{"formula": "hexagonal As2 Cu1 Ni1 Sr2", "sg": "No. 187", "xc": "HISS", "calculated E_gap [eV]": 0.00}
{"formula": "Al5P3As2", "sg": "Imm2", "xc": "PBEsol", "calculated E_gap [eV]": 1.31}
{"formula": "monoclinic S5 V2", "sg": "No. 11", "xc": "HSE06+D3(BJ)", "calculated E_gap [eV]": 0.44}
{"formula": "rhombohedral Ge1 Mg1 N2", "sg": "No. 160", "xc": "r2SCAN", "calculated E_gap [eV]": 0.61, "observed": "Ge1 Mg1 N2 (Pna21): band gap = 4.28 eV (film, optical transmittance)"}
{"formula": "cubic Ir1 P1 Zr1", "sg": "No. 216", "xc": "LDA", "calculated E_gap [eV]": 1.13}
{"formula": "trigonal In1 N3 Sc2", "sg": "No. 164", "case": "-0.5% [0001] uniaxial strain", "xc": "DD-PBE0", "calculated E_gap [eV]": 1.76}
{"formula": "orthorhombic Ag1 Sr2 Zn1", "sg": "No. 38", "xc": "TPSS", "calculated E_gap [eV]": 0.00}
{"formula": "BaGeAs2O8", "sg": "C2/m", "case": "-0.5% biaxial strain in the (001) plane", "xc": "HSE06", "calculated E_gap [eV]": 5.18}